We ran MACE-MPA-0 (machine-learned potential) on Hg4SSe3 in Cm, #8 (remark: without LO-TO splitting) and found that its highest zone-center phonon is 215 cm⁻¹.
We ran SevenNet-l3i5 (machine-learned potential) on Co2PtNi5 in P4/mmm, #123 (remark: without LO-TO splitting) and found that its highest zone-center phonon is 290 cm⁻¹.
When WMoO6 in P4mm (at 3 GPa) is calculated with PET-MAD-S 1.6 (machine-learned potential) (remark: without LO-TO splitting), the highest zone-center phonon is 1015 cm⁻¹.
We ran DFT-PBE on Cd2SSe in P4/mmm (remark: without LO-TO splitting) and found that its highest zone-center phonon is 184 cm⁻¹.
When Ba2CaSn3O9 in Cmmm is calculated with MACE-MPA-0 (machine-learned potential) (remark: without LO-TO splitting), the highest zone-center phonon is 720 cm⁻¹.
When a sheet of Pd5AlI2 (+0.75% uniaxial strain in its plane, at right angles to a shortest lattice vector) is calculated with DFT-PBEsol (remark: without LO-TO splitting), the highest zone-center phonon is 265 cm⁻¹.
We ran MACE-MPA-0 (machine-learned potential) on Sn3N4 (tin nitride) in I-43d, #220 (remark: without LO-TO splitting) and found that its highest zone-center phonon is 655 cm⁻¹.
We ran DFT (LDA) on Al2AsSb in Pmn2_1, #31 (remark: without LO-TO splitting) and found that its highest zone-center phonon is 369 cm⁻¹.
When HfOs in Pm-3m (+1% biaxial strain in the (111) plane) is calculated with MACE-MPA-0 (machine-learned potential) (remark: without LO-TO splitting), the highest zone-center phonon is 139 cm⁻¹.
When HgZnSeTe in R3m, #160 (+2.4% biaxial strain in the (0001) plane) is calculated with DFT-PBE (remark: without LO-TO splitting), the highest zone-center phonon is 192 cm⁻¹.
We ran WC on B3 aluminum arsenide (+1% biaxial strain in the (001) plane, other dimensions held) (remark: without LO-TO splitting) and found that its highest zone-center phonon is 346 cm⁻¹. In the lab, unstrained AlAs (zinc blende, F-43m) shows a highest zone-centre phonon of 363 cm⁻¹ (Raman).
We ran SevenNet-0 (machine-learned potential) on Pb2HfTiO6 in R3m, #160 (remark: without LO-TO splitting) and found that its highest zone-center phonon is 773 cm⁻¹.
When Ag2In3 in C2/m, #12 is calculated with SevenNet-0 (machine-learned potential) (remark: without LO-TO splitting), the highest zone-center phonon is 127 cm⁻¹.
When ThRh2Si2 in I4/mmm, #139 (+2.4% biaxial strain in the (100) plane, other dimensions held) is calculated with DFT-PBEsol (remark: without LO-TO splitting), the highest zone-center phonon is 362 cm⁻¹.
We ran DFT-PBEsol on B1 magnesium oxide (+3% uniaxial strain along [111]) (remark: without LO-TO splitting) and found that its highest zone-center phonon is 373 cm⁻¹. In the lab, unstrained MgO (rocksalt, Fm-3m) shows a highest zone-centre phonon of 396 cm⁻¹ (single crystal, 300 K, infrared spectroscopic ellipsometry).
When SnGe3S2Se2 in Pm is calculated with optB88-vdW (remark: without LO-TO splitting), the highest zone-center phonon is 284 cm⁻¹.
We ran DFT-PBEsol on HfZrO4 (HZO) in P-4m2, #115 (-1.6% uniaxial strain along [110]) (remark: without LO-TO splitting) and found that its highest zone-center phonon is 670 cm⁻¹.
We ran MACE-MPA-0 (machine-learned potential) on Cu2InGaO4 in P-3m1, #164 (+2.4% biaxial strain in the (0001) plane, other dimensions held) (remark: without LO-TO splitting) and found that its highest zone-center phonon is 627 cm⁻¹.
When a sheet of AuAlSe2 (+3% biaxial strain in its plane) is calculated with MACE-MPA-0 (machine-learned potential) (remark: doubtful: it relaxed to a cell whose proportions differ from the given one's by over 8%; without LO-TO splitting), the highest zone-center phonon is 337 cm⁻¹.
We ran DFT-PBEsol on rutile zinc fluoride (remark: without LO-TO splitting) and found that its highest zone-center phonon is 507 cm⁻¹. As measured, ZnF2 (P42/mnm) has a highest zone-centre phonon of 522 cm⁻¹ (rutile, single crystal, B2g, Raman).
We ran PET-OMat-S (machine-learned potential) on a sheet of CoCl2 (cobalt(II) chloride) (remark: without LO-TO splitting) and found that its highest zone-center phonon is 247 cm⁻¹.
We ran PET-OMat-S (machine-learned potential) on NbAl12 in Im-3, #204 (remark: without LO-TO splitting) and found that its highest zone-center phonon is 316 cm⁻¹.
We ran DFT-PBE on wurtzite cadmium telluride (remark: without LO-TO splitting) and found that its highest zone-center phonon is 138 cm⁻¹. As measured, CdTe (F-43m) has a highest zone-centre phonon of 141 cm⁻¹ (Raman scattering).
We ran PET-OMat-S (machine-learned potential) on IrMo2Al in P4/mmm, #123 (remark: without LO-TO splitting) and found that its highest zone-center phonon is 340 cm⁻¹.